DFT results

* MnWO4 (space group P2/c): Boltzmann equation in r²SCAN relative coherence contribution to the lattice thermal conductivity at 300 K (BTE, r2SCAN) 5.36 %, mean relative phonon linewidth at 300 K (BTE, r2SCAN) 1.92 %
* Ca3Lu4O9 (space group R3): r²SCAN r2SCAN phonon thermal conductivity in the a direction at 300 K from Boltzmann transport theory 3.18 W/m·K, κph(300 K) parallel to b from the Peierls–Boltzmann equation at the r²SCAN level 3.18 W/m·K, lattice thermal conductivity κL in the c direction at 300 K from the phonon BTE with the r2SCAN functional 3.76 W/m·K, cutoff MFP giving half of the total lattice thermal conductivity at 300 K by the BTE with the r2SCAN meta-GGA 53.7 nm, isotropic average of the lattice thermal conductivity tensor at 300 K without isotopic disorder (phonon Boltzmann equation, r2SCAN meta-GGA) 3.37 W/m·K, r2SCAN BTE 4ph share of heat-carrying phonon scattering at T = 300 K 9.6 %
* ZnBeSe2 (space group I-42d), temperature: 300, carriers: holes, doping: 19: AMSET in r²SCAN with spin-orbit coupling hole mobility at 300 K (AMSET) 53 cm²/(V s), AMSET-predicted Seebeck coefficient α at nh = 10¹⁹ cm⁻³ and T = 300 K 299 uV/K, peak thermoelectric power factor (PF) for holes calculated with AMSET at 300 K 14.3 μW/(cm K²)
* Bi8Te3 (space group R-3m), (0001) surface: r²SCAN+rVV10 specific surface energy 0.23 J m⁻²
* hexagonal YGaO3 (space group P63cm): r²SCANh (remark: without LO-TO splitting) highest-frequency Γ mode without LO–TO splitting 733 cm⁻¹
* SiTeS (space group P21/c): Boltzmann equation in r²SCAN+rVV10 relative coherence contribution to the lattice thermal conductivity at 300 K (BTE, r2SCAN) 2.99 %, mean relative phonon linewidth at 300 K (BTE, r2SCAN) 1.29 %
* KDySe4 (001) (space group P4/nbm): r²SCAN+rVV10 specific surface energy 0.47 J m⁻²
* YMoO3 (space group Pnma), start: r²SCAN: spin-polarised G0W0 from r²SCAN (with r²SCAN+U's spin-orbit coupling added) QP gap Eg (G0W0/r2SCAN, with spin-orbit interaction) 2.42 eV, conduction band edge spin splitting (r2SCAN+G0W0 with SOC) 0.00 eV, position of the lowest empty d state relative to the CBM from r²SCAN-based G₀W₀ with spin-orbit coupling 0.00 eV
* orthorhombic LaTiO3 (space group Pnma): r²SCAN largest site-resolved magnetic moment 0.55 μB, saturation magnetisation μ_0M_s 0.00 T, absolute value of the spin polarization at EF 0.00 %, ferromagnetic stabilization energy relative to the lowest competing magnetic order -14 meV per magnetic atom [lab value: ordered moment 0.46 μB (orthorhombically distorted perovskite, for Ti, neutron scattering); LaTiO3 (phase not stated): saturation moment per atom 0.0014 μB (polycrystal, 4.2 K, weak ferromagnet, approximate value)]
* AlSiCN (space group P3m1): r²SCAN elastic shear modulus 157 GPa, elastic modulus 380 GPa
* MgCdGe2P4 (space group I-4): r²SCAN elastic shear modulus 37 GPa, elastic modulus 95 GPa
* ZnInSbSe (space group R3m), temperature: 300, mass of: Sb, mass: 74.9: Boltzmann equation in r²SCAN+rVV10, with Sb's mass set to 74.9 (remark: without scattering by electrons) directionally averaged κL at 300 K from the r2SCAN phonon BTE with one element's mass altered 3.75 W/m·K, r2SCAN Boltzmann-transport lattice thermal conductivity κl along the best-conducting direction at 300 K after mass substitution on one element 3.87 W/m·K, minimum over directions of the lattice thermal conductivity κl at 300 K from r2SCAN Boltzmann transport with mass substitution on one element 3.69 W/m·K, ratio of maximum to minimum directional lattice thermal conductivity at 300 K from the Boltzmann transport equation with r2SCAN and an altered atomic mass for one element 1.05, direction-averaged κL at 300 K without isotope scattering (r2SCAN phonon BTE, modified atomic mass for one element) 3.77 W/m·K, lattice thermal conductivity along the a axis at 300 K from the Boltzmann transport equation in r2SCAN with the atomic mass of one element changed 3.69 W/m·K